Calculated properties

Task: estimate the HSE06 result for PtZn₂ in P-3m1, #164 (remark: without LO-TO splitting).
Answer: highest phonon wavenumber at q = 0 (without LO–TO splitting) 199 cm^-1

Q: What does PBEsol give for Cu₃Mn in R-3m, #166 (remark: not the ground state; without LO-TO splitting)?
A: The highest phonon wavenumber at q = 0 (without LO–TO splitting) is 277 cm^-1.

Task: estimate the HSE06 result for SrCuSi in P6₃/mmc, #194 (remark: without LO-TO splitting).
Answer: highest phonon wavenumber at q = 0 (without LO–TO splitting) 292 cm^-1

Task: estimate the PBEsol+D3(BJ) result for Bi₂O₂BrI in P4mm, #99 (remark: doubtful: it relaxed to a cell whose proportions differ from the given one's by over 8%; without LO-TO splitting).
Answer: highest phonon wavenumber at q = 0 (without LO–TO splitting) 441 cm^-1

Task: estimate the HSE06+D3 result for HfW2O8 in P-3m1 (+0.8% biaxial strain in the (0001) plane) (remark: without LO-TO splitting).
Answer: highest phonon wavenumber at q = 0 (without LO–TO splitting) 1075 cm^-1

Q: What does HSE06+D3 give for 4H-tin disulfide (under +1.8% shear between [0001] and [1-100]) (remark: without LO-TO splitting)?
A: The highest phonon wavenumber at q = 0 (without LO–TO splitting) is 371 cm^-1.
In experiments on unstrained SnS2 (P-3m1), the highest zone-centre phonon is 339 cm⁻¹ (single crystal, room-temperature far-infrared reflectivity).

Q: What does PET-MAD-S 1.6 (machine-learned potential) give for SrPdAuAg in I-4m2, #119 (remark: without LO-TO splitting)?
A: The highest phonon wavenumber at q = 0 (without LO–TO splitting) is 160 cm^-1.

Task: estimate the MACE-MPA-0 (machine-learned potential) result for TeSe₃O in P1, #1 ((010)-plane biaxial strain: +2%, cell clamped out of plane) (remark: without LO-TO splitting).
Answer: highest phonon wavenumber at q = 0 (without LO–TO splitting) 541 cm^-1

Q: What does MACE-MPA-0 (machine-learned potential) give for AgPdCuSn in I-4m2, #119 (remark: without LO-TO splitting)?
A: The highest phonon wavenumber at q = 0 (without LO–TO splitting) is 165 cm^-1.

Task: estimate the r2SCAN result for LaMo₅ in P4/mmm, #123 (remark: without LO-TO splitting).
Answer: highest phonon wavenumber at q = 0 (without LO–TO splitting) 249 cm^-1

Q: What does PBEsol give for BaMg₂AsBi in P3m1, #156 (remark: without LO-TO splitting)?
A: The highest phonon wavenumber at q = 0 (without LO–TO splitting) is 250 cm^-1.

Q: What does PBEsol give for NbRhNi in I4mm, #107 (remark: without LO-TO splitting)?
A: The highest phonon wavenumber at q = 0 (without LO–TO splitting) is 236 cm^-1.

Q: What does PBEsol give for CsRbZn2P2 in P-3m1 (remark: without LO-TO splitting)?
A: The highest phonon wavenumber at q = 0 (without LO–TO splitting) is 319 cm^-1.

Task: estimate the PBEsol result for 2H-CuAlO2 in P63/mmc (-3.6% biaxial strain in the (11-20) plane, other dimensions held) (remark: without LO-TO splitting).
Answer: highest phonon wavenumber at q = 0 (without LO–TO splitting) 909 cm^-1
Measurements on unstrained CuAlO2 (rhombohedral delafossite, R-3m) find a highest zone-centre phonon of 767.2 cm⁻¹ (Raman spectroscopy).

Task: estimate the SevenNet-0+D3(BJ) (machine-learned potential) result for LaZrN₂I in P2₁/m, #11 (external pressure of 2 GPa) (remark: doubtful: it relaxed to a cell whose proportions differ from the given one's by over 8%; without LO-TO splitting).
Answer: highest phonon wavenumber at q = 0 (without LO–TO splitting) 652 cm^-1

Q: What does PBEsol give for YPd2Ge2 in I4/mmm (remark: without LO-TO splitting)?
A: The highest phonon wavenumber at q = 0 (without LO–TO splitting) is 272 cm^-1.

Q: What does LDA give for RbCaSbI6 in P312 (+1.5% biaxial strain in the (0001) plane) (remark: doubtful: it relaxed to a cell whose proportions differ from the given one's by over 8%; without LO-TO splitting)?
A: The highest phonon wavenumber at q = 0 (without LO–TO splitting) is 191 cm^-1.

Task: estimate the r2SCAN result for KSrRhH₆ in F-43m, #216 (remark: without LO-TO splitting).
Answer: highest phonon wavenumber at q = 0 (without LO–TO splitting) 1902 cm^-1

Q: What does SG4 give for In₆P₃AsSb₂ in P3m1, #156 (-1.5% axial strain in the [1-100] direction) (remark: without LO-TO splitting)?
A: The highest phonon wavenumber at q = 0 (without LO–TO splitting) is 314 cm^-1.

Task: estimate the PBEsol result for SrMg₂P₂O₈ in R-3, #148 (remark: without LO-TO splitting).
Answer: highest phonon wavenumber at q = 0 (without LO–TO splitting) 1160 cm^-1

Task: estimate the PBEsol result for Mg₄IrCu in I422, #97 (remark: without LO-TO splitting).
Answer: highest phonon wavenumber at q = 0 (without LO–TO splitting) 299 cm^-1

Task: estimate the r2SCAN result for cubic BAs in F-43m (-3% uniaxial strain along [001]) (remark: without LO-TO splitting).
Answer: highest phonon wavenumber at q = 0 (without LO–TO splitting) 710 cm^-1
In experiments on unstrained BAs (zinc blende, F-43m), the highest zone-centre phonon is 698 cm⁻¹ (single crystal, 294 K, Raman spectroscopy).

Q: What does PET-MAD-S 1.6 (machine-learned potential) give for LiCu₃TiTe₄ in P-43m, #215 (+1.5% (111) biaxial strain) (remark: without LO-TO splitting)?
A: The highest phonon wavenumber at q = 0 (without LO–TO splitting) is 305 cm^-1.

Task: estimate the r2SCAN result for WCo2Ni in I4/mmm (remark: without LO-TO splitting).
Answer: highest phonon wavenumber at q = 0 (without LO–TO splitting) 258 cm^-1